Computed values

rock-salt LaSb in Fm-3m by revPBE+D3 → formation energy -1.24 eV per atom; vs experimental value: formation enthalpy = -261.1 kJ/mol (300 K, direct-reaction isoperibol calorimetry)
NaBa4Sb3O12 in Im-3m by revPBE+D3 → calculated band gap 1.84 eV
Gd(NO3)(OH)2 in P2_1 by r2SCAN → lattice constant a 6.324 Å, lattice constant b 3.722 Å, lattice constant c 7.739 Å, cell angle β 96.48 degrees
PtSe2 in P-3m1, on the r2SCAN structure by B3LYP (remark: it relaxed far from the starting structure) → calculated band gap 1.23 eV; vs experimental value: PtSe2 (1T, P-3m1): band gap = 0.62 eV (film, bilayer, scanning tunneling spectroscopy)
LaTe3 in Cmcm by BEEF-vdW → volume 33.8 Å³ per atom
B2 YMg in Pm-3m by PBE0 → formation energy -0.12 eV per atom; vs experimental value: formation enthalpy = -25.2 kJ/mol (powder)
fluorite CaF2 by revTPSS → volume 13.6 Å³ per atom; vs experimental value: volume = 13.58 Å³/atom (diffraction)
TlGaTe2 in I4/mcm by PBEsol → volume 29.5 Å³ per atom; vs experimental value: volume = 30.48 Å³/atom (diffraction)